Computed values

monoclinic W3BaO10 (P2_1/c, #14) by r²SCANh => formation energy -2.51 eV/atom
β-NaFeO2-type MgSiN2 by evGW0 => computed band gap 6.48 eV; vs measured: band gap 5.6 eV (wurtzite-type superstructure, orthorhombic, powder, X-ray absorption and emission spectroscopy)
monoclinic CoFeSi2 (P2_1, #4) by r2SCAN => bulk modulus 233 GPa
orthorhombic Sn2Zr (Fddd, #70) by r²SCAN, for the best-conducting or the mean polarisation (remark: above a zero of ε1 at 1.06 eV that is too damped to count) => energy of the lowest plasmon for the best-conducting or the mean polarisation 15.58 eV
cooperite (PtS) by r2SCAN => electronic permittivity by r2SCAN 12.81
CrB-type ScSi, spin-orbit: if heavy by phonons alone in r²SCAN, at 300 K => phonon-limited resistivity at 300 K in r2SCAN, with any correction for spin-orbit coupling 17.71 μΩ cm, mean free path of electrons at 300 K in r2SCAN, with any correction for spin-orbit coupling 9.3 nm
rhombohedral FeBiO3 by derived from displacements and Berry phases for the dielectric response (r²SCAN) => lowest polar vibration 81 cm⁻¹
tetragonal In8S (I4/mmm, #139) by r2SCAN => volume 25.9 Å³/atom